Calculated properties

MACE-MPA-0 (machine-learned potential) predicts that PtAgCu3 in R3m has a shear modulus (VRH average) of 50.48 GPa, a Young's modulus (Voigt–Reuss–Hill average) of 135.7 GPa, a C11 of 248.0 GPa, a C12 of 118.3 GPa, a C13 of 89.69 GPa and a C33 of 217.6 GPa.
B3LYP+SOC gives CsAgC2 in P4/mmm a shear modulus (VRH average) of 10.31 GPa, a Young's modulus (Voigt–Reuss–Hill average) of 26.69 GPa, a C11 of 20.27 GPa, a C12 of 9.13 GPa, a C13 of 1.07 GPa and a C33 of 201.1 GPa.
SevenNet-0 (machine-learned potential) predicts that Ga2BiPO8 in Cmmm has a shear modulus (VRH average) of 72.57 GPa, a Young's modulus (Voigt–Reuss–Hill average) of 182.1 GPa, a νH of 0.255, a longitudinal wave speed cL in a polycrystal of 5.760 km s⁻¹, an isotropic aggregate VS of 3.304 km s⁻¹ and a Debye temperature ΘD from the average sound velocity of 498.0 K.
PET-OMat-S (machine-learned potential) gives La2MgZnN in P4/mmm a shear modulus (VRH average) of 37.61 GPa, a Young's modulus (Voigt–Reuss–Hill average) of 93.92 GPa, a C11 of 125.5 GPa, a C12 of 31.00 GPa, a C13 of 39.09 GPa and a C33 of 94.15 GPa.
GGA-PBEsol gives CdPb2SSe2 in Cmc21 a shear modulus (VRH average) of 19.73 GPa, a Young's modulus (Voigt–Reuss–Hill average) of 50.62 GPa, a largest normal-mode wavenumber at the simulation cell's Brillouin-zone center of 244.0 cm^-1, a νH of 0.283, a longitudinal wave speed cL in a polycrystal of 2.968 km s⁻¹ and an isotropic aggregate VS of 1.633 km s⁻¹.
PET-OMat-S (machine-learned potential) predicts that Ta2WGeSi5 in C2 has a shear modulus (VRH average) of 127.6 GPa, a Young's modulus (Voigt–Reuss–Hill average) of 311.5 GPa, a νH of 0.221, a longitudinal wave speed cL in a polycrystal of 6.097 km s⁻¹, an isotropic aggregate VS of 3.651 km s⁻¹ and a Debye temperature ΘD from the average sound velocity of 491.8 K.
PET-OMat-S (machine-learned potential) gives DyCoSi in P4/nmm a shear modulus (VRH average) of 56.57 GPa, a Young's modulus (Voigt–Reuss–Hill average) of 140.4 GPa, a C11 of 179.9 GPa, a C12 of 48.07 GPa, a C13 of 66.08 GPa and a C33 of 108.3 GPa.
PET-OMat-S (machine-learned potential) predicts that Ta2VFe2Co in C2/m has a shear modulus (VRH average) of 81.93 GPa, a Young's modulus (Voigt–Reuss–Hill average) of 215.3 GPa, a largest normal-mode wavenumber at the simulation cell's Brillouin-zone center of 348.8 cm^-1, a Ta2VFe3–Ta2VCo3 mixing energy (R-3m endmembers as reference) of -1.125 meV atom⁻¹, a νH of 0.314 and a longitudinal wave speed cL in a polycrystal of 4.985 km s⁻¹.
PET-OMAD-S (machine-learned potential) gives SrAgSCl in P4/nmm a shear modulus (VRH average) of 16.92 GPa, a Young's modulus (Voigt–Reuss–Hill average) of 45.25 GPa, a C11 of 75.64 GPa, a C12 of 29.98 GPa, a C13 of 36.66 GPa and a C33 of 59.84 GPa.
PET-OMat-S (machine-learned potential) gives CaLa2Te3 in P-3m1 a shear modulus (VRH average) of 21.17 GPa, a Young's modulus (Voigt–Reuss–Hill average) of 55.04 GPa, a C11 of 71.65 GPa, a C12 of 26.37 GPa, a C13 of 38.54 GPa and a C33 of 62.79 GPa.
PET-MAD-S 1.6 (machine-learned potential) predicts that Zr2ZnC in R-3m has a shear modulus (VRH average) of 70.31 GPa, a Young's modulus (Voigt–Reuss–Hill average) of 170.0 GPa, a C11 of 250.1 GPa, a C12 of 49.00 GPa, a C13 of 55.54 GPa and a C33 of 112.6 GPa.
MACE-MPA-0 (machine-learned potential) predicts that Y3Au2CuAl3 in P-62m has a shear modulus (VRH average) of 36.80 GPa, a Young's modulus (Voigt–Reuss–Hill average) of 96.05 GPa, a C11 of 119.9 GPa, a C12 of 53.13 GPa, a C13 of 70.26 GPa and a C33 of 112.0 GPa.
PET-MAD-S 1.6+D3(BJ) (machine-learned potential) gives In4GeSb2S in I-42m a shear modulus (VRH average) of 18.85 GPa, a Young's modulus (Voigt–Reuss–Hill average) of 50.09 GPa, a C11 of 63.03 GPa, a C12 of 40.83 GPa, a C13 of 40.79 GPa and a C33 of 67.64 GPa.
MACE-MPA-0 (machine-learned potential) predicts that Ca2Pd2Sn in Immm has a shear modulus (VRH average) of 24.54 GPa, a Young's modulus (Voigt–Reuss–Hill average) of 64.21 GPa, a νH of 0.308, a longitudinal wave speed cL in a polycrystal of 3.895 km s⁻¹, an isotropic aggregate VS of 2.051 km s⁻¹ and a Debye temperature ΘD from the average sound velocity of 238.6 K.
PET-OMat-S (machine-learned potential) predicts that BaRhCoSb2 in I-4m2 has a shear modulus (VRH average) of 17.53 GPa, a Young's modulus (Voigt–Reuss–Hill average) of 46.58 GPa, a C11 of 96.37 GPa, a C12 of 27.96 GPa, a C13 of 41.89 GPa and a C33 of 39.88 GPa.
GGA-PBEsol gives Sr2InBiO6 in C2/m a shear modulus (VRH average) of 51.91 GPa, a Young's modulus (Voigt–Reuss–Hill average) of 137.1 GPa, a νH of 0.321, a longitudinal wave speed cL in a polycrystal of 5.315 km s⁻¹ and an isotropic aggregate VS of 2.730 km s⁻¹.
SevenNet-0+D3(BJ) (machine-learned potential) predicts that LuSc2InGaN5 in Imm2 has a shear modulus (VRH average) of 96.11 GPa, a Young's modulus (Voigt–Reuss–Hill average) of 246.8 GPa, a largest normal-mode wavenumber at the simulation cell's Brillouin-zone center of 590.4 cm^-1, a νH of 0.284, a longitudinal wave speed cL in a polycrystal of 6.540 km s⁻¹ and an isotropic aggregate VS of 3.591 km s⁻¹.
PET-OMat-S (machine-learned potential) gives Ag2SiS2Te in Imm2 a shear modulus (VRH average) of 14.44 GPa, a Young's modulus (Voigt–Reuss–Hill average) of 39.36 GPa, a νH of 0.363, a longitudinal wave speed cL in a polycrystal of 3.732 km s⁻¹, an isotropic aggregate VS of 1.729 km s⁻¹ and a Debye temperature ΘD from the average sound velocity of 198.4 K.
PET-OMat-S (machine-learned potential) predicts that Al4PAs2Sb in P-42m has a shear modulus (VRH average) of 36.21 GPa, a Young's modulus (Voigt–Reuss–Hill average) of 91.40 GPa, a C11 of 96.69 GPa, a C12 of 47.09 GPa, a C13 of 47.82 GPa and a C33 of 97.32 GPa.
PET-OMAD-S (machine-learned potential) gives Hf2PdAg3 in P4mm a shear modulus (VRH average) of 31.27 GPa, a Young's modulus (Voigt–Reuss–Hill average) of 87.10 GPa, a C11 of 150.8 GPa, a C12 of 149.1 GPa, a C13 of 98.00 GPa and a C33 of 231.1 GPa.
MACE-MPA-0+D3(BJ) (machine-learned potential) predicts that KMg4Sb3 in R-3m has a shear modulus (VRH average) of 16.27 GPa, a Young's modulus (Voigt–Reuss–Hill average) of 41.45 GPa, a C11 of 59.03 GPa, a C12 of 30.84 GPa, a C13 of 17.19 GPa and a C33 of 38.42 GPa.
PET-OMat-S (machine-learned potential) gives K2CaTiS4 in P2/m a shear modulus (VRH average) of 27.08 GPa, a Young's modulus (Voigt–Reuss–Hill average) of 67.17 GPa, a νH of 0.240, a longitudinal wave speed cL in a polycrystal of 5.577 km s⁻¹, an isotropic aggregate VS of 3.261 km s⁻¹ and a Debye temperature ΘD from the average sound velocity of 373.3 K.
GGA-PBEsol predicts that Sc4Ni3PtSb4 in P-43m has a shear modulus (VRH average) of 66.56 GPa, a Young's modulus (Voigt–Reuss–Hill average) of 167.8 GPa, a largest normal-mode wavenumber at the simulation cell's Brillouin-zone center of 274.9 cm^-1, a ScPtSb–ScNiSb mixing energy (F-43m endmembers as reference) of 12.24 meV atom⁻¹, a νH of 0.261 and a longitudinal wave speed cL in a polycrystal of 5.222 km s⁻¹.
PET-OMat-S (machine-learned potential) predicts that YRuP in P-62m has a shear modulus (VRH average) of 74.93 GPa, a Young's modulus (Voigt–Reuss–Hill average) of 189.9 GPa, a C11 of 218.8 GPa, a C12 of 76.98 GPa, a C13 of 102.8 GPa and a C33 of 223.6 GPa.
PET-OMAD-S (machine-learned potential) gives SrMg3Ge2 in Pn-3m a shear modulus (VRH average) of 18.43 GPa, a Young's modulus (Voigt–Reuss–Hill average) of 48.01 GPa, a largest normal-mode wavenumber at the simulation cell's Brillouin-zone center of 240.7 cm^-1, a Mg2Ge–Sr2Ge mixing energy (Fm-3m endmembers as reference) of 134.0 meV atom⁻¹, a νH of 0.302 and a longitudinal wave speed cL in a polycrystal of 4.455 km s⁻¹.
As measured, PbSe (Fm-3m) has a shear modulus of 25.3 GPa (300 K, from measured sound speeds, ultrasonic pulse-echo), a Young's modulus of 64.3 GPa (polycrystal, PECS sintered, resonant ultrasound spectroscopy), a C11 of 124 GPa (300 K), a C12 of 19.8 GPa (rock salt, 195.8 K) and a C44 of 15.9 GPa (300 K). GGA-PBEsol gives rock-salt lead monoselenide in Fm-3m a shear modulus (VRH average) of 30.18 GPa, a Young's modulus (Voigt–Reuss–Hill average) of 76.26 GPa, a C11 of 138.6 GPa, a C12 of 11.30 GPa and a C44 of 17.36 GPa.
LC-ωPBE gives Cs3NaW2O8 in P-3m1 a shear modulus (VRH average) of 9.71 GPa, a Young's modulus (Voigt–Reuss–Hill average) of 25.55 GPa, a C11 of 39.09 GPa, a C12 of 20.64 GPa, a C13 of 6.21 GPa and a C33 of 63.99 GPa.
PET-OMat-S (machine-learned potential) gives GaAl4As4P in I-4m2 a shear modulus (VRH average) of 41.27 GPa, a Young's modulus (Voigt–Reuss–Hill average) of 103.1 GPa, a C11 of 131.3 GPa, a C12 of 25.08 GPa, a C13 of 49.13 GPa and a C33 of 105.7 GPa.
SevenNet-0 (machine-learned potential) predicts that Cs2K2ZnBiP in R3m has a shear modulus (VRH average) of 5.20 GPa, a Young's modulus (Voigt–Reuss–Hill average) of 13.41 GPa, a largest normal-mode wavenumber at the simulation cell's Brillouin-zone center of 388.1 cm^-1, a Cs2K2ZnP2–Cs2K2ZnBi2 mixing energy (R-3m endmembers as reference) of -9.033 meV atom⁻¹, a νH of 0.289 and a longitudinal wave speed cL in a polycrystal of 2.307 km s⁻¹.
PET-MAD-S 1.6 (machine-learned potential) gives ZrTiSn in P4/nmm a shear modulus (VRH average) of 55.57 GPa, a Young's modulus (Voigt–Reuss–Hill average) of 141.4 GPa, a C11 of 140.2 GPa, a C12 of 86.65 GPa, a C13 of 72.20 GPa and a C33 of 196.1 GPa.
MACE-MPA-0 (machine-learned potential) gives Cs2RuO2Cl4 in I4/mmm a shear modulus (VRH average) of 5.27 GPa, a Young's modulus (Voigt–Reuss–Hill average) of 13.68 GPa, a C11 of 17.75 GPa, a C12 of 6.60 GPa, a C13 of 8.16 GPa and a C33 of 20.86 GPa.
SevenNet-0 (machine-learned potential) gives ZrAuZn4 in P6/mmm a shear modulus (VRH average) of 25.78 GPa, a Young's modulus (Voigt–Reuss–Hill average) of 71.90 GPa, a C11 of 171.8 GPa, a C12 of 104.0 GPa, a C13 of 77.75 GPa and a C33 of 164.3 GPa.